crystal	symmetry	measured	functional	remark	V/N [Å³/atom]
TaNaO3	R3c	TaNaO3 (Pnma): volume = 12.54 Å³/atom (diffraction)	GGA-PBE	-	12
Bi2MnTe4	R-3m	volume = 31.69 Å³/atom (diffraction)	DFT-LDA	-	30
PbCdSeTe	P3m1	-	GGA-PBE	-	39
Pt2Co5Fe7	Cmmm	-	EAM (force field)	doubtful: it relaxed to a cell whose proportions differ from the given one's by over 8%	12
HgPb3SeTe3	Amm2	-	PET-OMat-S (machine-learned potential)	-	35
GaIn5PSbAs4	Cm	-	SevenNet-l3i5 (machine-learned potential)	-	29
Mo2P2O	R-3m	-	PET-MAD-S 1.6 (machine-learned potential)	-	18
Al3Ag	C2/m	-	GGA-PBE	-	17